DFT results

cubic Ti6IrSb (space group Pm-3); HISS; Voigt–Reuss–Hill shear modulus: 59.63 GPa; isotropic Young's modulus in the Voigt–Reuss–Hill (VRH) scheme: 159.8 GPa; highest phonon frequency at q = 0 for the cell used in the calculation: 370.2 cm-1; mixing energy relative to Ti3Ir and Ti3Sb in the Pm-3n structure: -48.09 meV per atom; VRH Poisson's ratio: 0.340; polycrystalline longitudinal sound velocity: 5.679 km s⁻¹
CdAl2SnO6 (space group P-3m1); rVV10; Voigt–Reuss–Hill shear modulus: 49.73 GPa; isotropic Young's modulus in the Voigt–Reuss–Hill (VRH) scheme: 127.5 GPa; elastic constant C11: 250.4 GPa; elastic constant C12: 106.0 GPa; elastic constant C13: 80.28 GPa; elastic constant C33: 72.86 GPa
trigonal RbLiGeF6 (space group P312); PET-MAD-S 1.6 (machine-learned potential); Voigt–Reuss–Hill shear modulus: 15.06 GPa; isotropic Young's modulus in the Voigt–Reuss–Hill (VRH) scheme: 38.92 GPa; elastic constant C11: 53.37 GPa; elastic constant C12: 20.48 GPa; elastic constant C13: 19.31 GPa; elastic constant C33: 55.67 GPa
Li4AuNI2 (space group Immm); PBEsol+U; Voigt–Reuss–Hill shear modulus: 15.76 GPa; isotropic Young's modulus in the Voigt–Reuss–Hill (VRH) scheme: 40.57 GPa; VRH Poisson's ratio: 0.287; polycrystalline longitudinal sound velocity: 3.262 km s⁻¹; polycrystalline transverse sound velocity: 1.781 km s⁻¹
tetragonal Ti2VB2 (space group P4/mbm); PET-MAD-S 1.6 (machine-learned potential); Voigt–Reuss–Hill shear modulus: 112.8 GPa; isotropic Young's modulus in the Voigt–Reuss–Hill (VRH) scheme: 278.3 GPa; elastic constant C11: 319.9 GPa; elastic constant C12: 103.4 GPa; elastic constant C13: 109.0 GPa; elastic constant C33: 284.3 GPa
rhombohedral Na2SrGeCl6 (space group R3); MACE-MPA-0 (machine-learned potential); Voigt–Reuss–Hill shear modulus: 9.31 GPa; isotropic Young's modulus in the Voigt–Reuss–Hill (VRH) scheme: 24.44 GPa; elastic constant C11: 32.28 GPa; elastic constant C12: 15.32 GPa; elastic constant C13: 16.83 GPa; elastic constant C33: 32.98 GPa
monoclinic Mg2V2O7 (space group C2/m); PET-MAD-S 1.6+D3(BJ) (machine-learned potential); Voigt–Reuss–Hill shear modulus: 42.91 GPa; isotropic Young's modulus in the Voigt–Reuss–Hill (VRH) scheme: 114.1 GPa; VRH Poisson's ratio: 0.330; polycrystalline longitudinal sound velocity: 7.147 km s⁻¹; polycrystalline transverse sound velocity: 3.599 km s⁻¹; Debye temperature Θ_D from the average sound velocity: 525.4 K
tetragonal Ti3TaIn2 (space group P4/mmm); MACE-MPA-0 (machine-learned potential); Voigt–Reuss–Hill shear modulus: 36.65 GPa; isotropic Young's modulus in the Voigt–Reuss–Hill (VRH) scheme: 98.81 GPa; elastic constant C11: 133.2 GPa; elastic constant C12: 111.9 GPa; elastic constant C13: 92.85 GPa; elastic constant C33: 121.2 GPa
monoclinic KAgBiCl6 (space group C2); PET-MAD-S 1.6 (machine-learned potential); Voigt–Reuss–Hill shear modulus: 4.64 GPa; isotropic Young's modulus in the Voigt–Reuss–Hill (VRH) scheme: 12.57 GPa; VRH Poisson's ratio: 0.353; polycrystalline longitudinal sound velocity: 2.467 km s⁻¹; polycrystalline transverse sound velocity: 1.175 km s⁻¹; Debye temperature Θ_D from the average sound velocity: 125.0 K
rhombohedral NiZnSn2O6 (space group R3); SevenNet-l3i5 (machine-learned potential); Voigt–Reuss–Hill shear modulus: 50.99 GPa; isotropic Young's modulus in the Voigt–Reuss–Hill (VRH) scheme: 137.2 GPa; elastic constant C11: 258.9 GPa; elastic constant C12: 134.9 GPa; elastic constant C13: 91.66 GPa; elastic constant C33: 200.7 GPa
tetragonal Mo2SiP (space group P4mm); PET-OMat-S (machine-learned potential); Voigt–Reuss–Hill shear modulus: 145.2 GPa; isotropic Young's modulus in the Voigt–Reuss–Hill (VRH) scheme: 354.9 GPa; elastic constant C11: 357.7 GPa; elastic constant C12: 137.2 GPa; elastic constant C13: 134.1 GPa; elastic constant C33: 391.4 GPa
rhombohedral Al5PSb4 (space group R3m); PBEsol; Voigt–Reuss–Hill shear modulus: 30.67 GPa; isotropic Young's modulus in the Voigt–Reuss–Hill (VRH) scheme: 78.15 GPa; elastic constant C11: 102.7 GPa; elastic constant C12: 36.39 GPa; elastic constant C13: 31.90 GPa
monoclinic Mg3Sn2Te5 (space group C2/m); PET-OMAD-S (machine-learned potential); Voigt–Reuss–Hill shear modulus: 26.61 GPa; isotropic Young's modulus in the Voigt–Reuss–Hill (VRH) scheme: 66.75 GPa; VRH Poisson's ratio: 0.254; polycrystalline longitudinal sound velocity: 3.778 km s⁻¹; polycrystalline transverse sound velocity: 2.169 km s⁻¹; Debye temperature Θ_D from the average sound velocity: 236.7 K
full-Heusler TiRu2Ge; PET-OMAD-S (machine-learned potential); Voigt–Reuss–Hill shear modulus: 126.7 GPa; isotropic Young's modulus in the Voigt–Reuss–Hill (VRH) scheme: 320.5 GPa; elastic constant C11: 408.3 GPa; elastic constant C12: 135.9 GPa; elastic constant C44: 120.8 GPa; VRH Poisson's ratio: 0.264
SrRuGa (space group P4/nmm); MACE-MPA-0 (machine-learned potential); Voigt–Reuss–Hill shear modulus: 20.26 GPa; isotropic Young's modulus in the Voigt–Reuss–Hill (VRH) scheme: 47.42 GPa; elastic constant C11: 91.33 GPa; elastic constant C12: 21.34 GPa; elastic constant C13: 13.30 GPa; elastic constant C33: 15.40 GPa
orthorhombic CdPbPAs (space group I212121); PBEsol; Voigt–Reuss–Hill shear modulus: 21.50 GPa; isotropic Young's modulus in the Voigt–Reuss–Hill (VRH) scheme: 56.76 GPa; VRH Poisson's ratio: 0.320; polycrystalline longitudinal sound velocity: 3.585 km s⁻¹; polycrystalline transverse sound velocity: 1.846 km s⁻¹; Debye temperature Θ_D from the average sound velocity: 202.7 K
cubic Sr6SnO8 (space group Fm-3m); MACE-MPA-0 (machine-learned potential); Voigt–Reuss–Hill shear modulus: 51.18 GPa; isotropic Young's modulus in the Voigt–Reuss–Hill (VRH) scheme: 127.3 GPa; elastic constant C11: 155.3 GPa; elastic constant C12: 46.63 GPa; elastic constant C44: 49.18 GPa; VRH Poisson's ratio: 0.244
monoclinic InGa3N3As (space group Cm); GFN1-xTB (tight binding); Voigt–Reuss–Hill shear modulus: 35.43 GPa; isotropic Young's modulus in the Voigt–Reuss–Hill (VRH) scheme: 92.67 GPa; VRH Poisson's ratio: 0.308; Vickers hardness (empirical model): 5.350 GPa; polycrystalline longitudinal sound velocity: 4.699 km s⁻¹; polycrystalline transverse sound velocity: 2.477 km s⁻¹
Cd3BeN2O (space group P4/mmm); SevenNet-0 (machine-learned potential); Voigt–Reuss–Hill shear modulus: 32.96 GPa; isotropic Young's modulus in the Voigt–Reuss–Hill (VRH) scheme: 90.45 GPa; elastic constant C11: 190.9 GPa; elastic constant C12: 102.1 GPa; elastic constant C13: 85.54 GPa; elastic constant C33: 148.2 GPa
triclinic Au2Hg2Sc2TeS5 (space group P1); PBEsol; Voigt–Reuss–Hill shear modulus: 9.90 GPa; isotropic Young's modulus in the Voigt–Reuss–Hill (VRH) scheme: 26.49 GPa; VRH Poisson's ratio: 0.339; polycrystalline longitudinal sound velocity: 2.473 km s⁻¹; polycrystalline transverse sound velocity: 1.222 km s⁻¹
CoNi3Pt2 (space group P3m1); MACE-MPA-0 (machine-learned potential); Voigt–Reuss–Hill shear modulus: 76.10 GPa; isotropic Young's modulus in the Voigt–Reuss–Hill (VRH) scheme: 204.5 GPa; elastic constant C11: 376.7 GPa; elastic constant C12: 172.8 GPa; elastic constant C13: 141.8 GPa; elastic constant C33: 311.0 GPa
tetragonal LaYV2O8 (space group I-4m2); r2SCAN; Voigt–Reuss–Hill shear modulus: 42.29 GPa; isotropic Young's modulus in the Voigt–Reuss–Hill (VRH) scheme: 114.1 GPa; highest phonon frequency at q = 0 for the cell used in the calculation: 908.0 cm-1; mixing energy relative to LaVO4 and YVO4 in the I41/amd structure: 17.04 meV per atom; VRH Poisson's ratio: 0.349; polycrystalline longitudinal sound velocity: 6.413 km s⁻¹
NbTi5C3N3 (space group P4mm); PET-MAD-S 1.6 (machine-learned potential); Voigt–Reuss–Hill shear modulus: 171.6 GPa; isotropic Young's modulus in the Voigt–Reuss–Hill (VRH) scheme: 422.0 GPa; elastic constant C11: 474.4 GPa; elastic constant C12: 192.2 GPa; elastic constant C13: 112.0 GPa; elastic constant C33: 559.7 GPa
tetragonal RuAl2 (space group I4/mmm); r2SCAN; Voigt–Reuss–Hill shear modulus: 137.4 GPa; isotropic Young's modulus in the Voigt–Reuss–Hill (VRH) scheme: 330.5 GPa; elastic constant C11: 325.1 GPa; elastic constant C12: 117.4 GPa; elastic constant C13: 119.3 GPa; elastic constant C33: 302.7 GPa
Ti4Ru (space group I4/m); PET-MAD-S 1.6 (machine-learned potential); Voigt–Reuss–Hill shear modulus: 58.18 GPa; isotropic Young's modulus in the Voigt–Reuss–Hill (VRH) scheme: 152.0 GPa; elastic constant C11: 212.3 GPa; elastic constant C12: 95.05 GPa; elastic constant C13: 82.16 GPa; elastic constant C33: 236.9 GPa
In2SSe2 (space group Imm2); PET-MAD-S 1.6+D3(BJ) (machine-learned potential); Voigt–Reuss–Hill shear modulus: 14.43 GPa; isotropic Young's modulus in the Voigt–Reuss–Hill (VRH) scheme: 36.82 GPa; VRH Poisson's ratio: 0.276; polycrystalline longitudinal sound velocity: 3.059 km s⁻¹; polycrystalline transverse sound velocity: 1.701 km s⁻¹; Debye temperature Θ_D from the average sound velocity: 185.8 K
monoclinic Ba2CdO3 (space group C2/c); MACE-MPA-0 (machine-learned potential); Voigt–Reuss–Hill shear modulus: 23.51 GPa; isotropic Young's modulus in the Voigt–Reuss–Hill (VRH) scheme: 61.58 GPa; VRH Poisson's ratio: 0.310; polycrystalline longitudinal sound velocity: 3.796 km s⁻¹; polycrystalline transverse sound velocity: 1.993 km s⁻¹; Debye temperature Θ_D from the average sound velocity: 243.1 K
hexagonal Rb3AsO4 (space group P63); SevenNet-0 (machine-learned potential); Voigt–Reuss–Hill shear modulus: 2.59 GPa; isotropic Young's modulus in the Voigt–Reuss–Hill (VRH) scheme: 7.03 GPa; elastic constant C11: 8.35 GPa; elastic constant C12: 7.43 GPa; elastic constant C13: 12.49 GPa; elastic constant C33: 24.09 GPa
orthorhombic Ir3Zn (space group Pmmm); SevenNet-0 (machine-learned potential); Voigt–Reuss–Hill shear modulus: 43.14 GPa; isotropic Young's modulus in the Voigt–Reuss–Hill (VRH) scheme: 121.8 GPa; VRH Poisson's ratio: 0.412; polycrystalline longitudinal sound velocity: 3.961 km s⁻¹; polycrystalline transverse sound velocity: 1.530 km s⁻¹; Debye temperature Θ_D from the average sound velocity: 212.0 K
CsBr (space group R3m); PBEsol; Voigt–Reuss–Hill shear modulus: 5.19 GPa; isotropic Young's modulus in the Voigt–Reuss–Hill (VRH) scheme: 13.66 GPa; energy relative to the CsCl-type phase: 11.88 meV per atom; VRH Poisson's ratio: 0.316; polycrystalline longitudinal sound velocity: 2.248 km s⁻¹; vs observed: CsBr (CsCl structure, Pm-3m): longitudinal speed of sound 2.464 km/s (polycrystal, derived from elastic constants and density, VRH average); CsBr (Pm-3m): Young's modulus 22 GPa, Poisson's ratio 0.27 (isotropic value compiled from measured elastic data); CsBr (cubic, Pm-3m): shear modulus 8.8 GPa (polycrystal, 293 K)
tetragonal Fe2Ni3Pd (space group P4/mmm); SevenNet-l3i5 (machine-learned potential); Voigt–Reuss–Hill shear modulus: 67.73 GPa; isotropic Young's modulus in the Voigt–Reuss–Hill (VRH) scheme: 182.5 GPa; elastic constant C11: 299.8 GPa; elastic constant C12: 86.48 GPa; elastic constant C13: 190.1 GPa; elastic constant C33: 321.1 GPa
monoclinic CsSnFBr2 (space group P21/m); PBEsol; Voigt–Reuss–Hill shear modulus: 8.00 GPa; isotropic Young's modulus in the Voigt–Reuss–Hill (VRH) scheme: 20.43 GPa; VRH Poisson's ratio: 0.278; polycrystalline longitudinal sound velocity: 2.349 km s⁻¹; polycrystalline transverse sound velocity: 1.303 km s⁻¹; Debye temperature Θ_D from the average sound velocity: 138.5 K